Computed values

Formula & Symmetry & Case & experimental value & Method & Remark & Volume [Å³/atom] \\
\hline
monoclinic TeBr3 & Cm, no. 8 & under an applied pressure of 0.5 GPa & - & PET-OMat-S+D3(BJ) (machine-learned potential) & - & 32.3 \\
face-centered cubic Pt & - & +1% [111] uniaxial strain & unstrained Pt (Fm-3m): volume = 15.08 Å³/atom (diffraction) & r2SCAN+rVV10 & - & 15.3 \\
monoclinic PbSn5As6 & Cm, no. 8 & - & - & r2SCAN+D3(BJ) & - & 28.1 \\
trigonal MgCsSbCl6 & P312, no. 149 & - & - & r2SCAN & - & 34.2 \\
rhombohedral Nb4Ti & R-3m, no. 166 & - & - & LDA & - & 17.1 \\
Mg3ZnO4 & P3m1 & -2% uniaxial strain along [0001] & - & rigid-ion Morse (force field) & - & 11.9 \\
orthorhombic Ti2Na2RbCsO6 & Amm2, no. 38 & +2.4% [100] uniaxial strain & - & r2SCAN & - & 15.5 \\
trigonal MgCa2Te3 & P-3m1, no. 164 & - & - & LDA & - & 28.2 \\
B2 AlNi & Pm-3m, no. 221 & - & volume = 11.96 Å³/atom (diffraction) & revTPSS & - & 11.7 \\
rhombohedral CsNS3 & R3m, no. 160 & - & - & PBEsol & - & 26.8 \\
rhombohedral CaNa2GeCl6 & R3, no. 146 & under an applied pressure of 2 GPa & - & PBEsol & - & 23.8 \\
tetragonal Ni2LuSi2 & I4/mmm, no. 139 & +1% [100] uniaxial strain & - & PBEsol & - & 14.1 \\
orthorhombic LiAu & Pmma, no. 51 & - & - & PET-MAD-S 1.6 (machine-learned potential) & doubtful & 15.0 \\
orthorhombic TiZr2N & Immm, no. 71 & - & - & PET-MAD-S 1.6 (machine-learned potential) & - & 17.1 \\
tetragonal Al5N4As & I-4m2, no. 119 & - & - & PBEsol & - & 12.3 \\
tetragonal Zn2LaMg2 & I4/mmm, no. 139 & - & - & r2SCAN+SOC & - & 23.0 \\